* orthorhombic perovskite NaOsO3: r2SCAN+D4 theoretical smallest direct band-gap energy Eg,dir 0.65 eV; vs measured: band gap 0.1 eV (extrapolated to 0 K, by optical conductivity)
* 2H-WSe2 (space group P63/mmc), geometry from r2SCAN plus rVV10 nonlocal correlation: HISS theoretical smallest direct band-gap energy Eg,dir 2.00 eV; vs measured: smallest direct gap 1.73 eV (2H)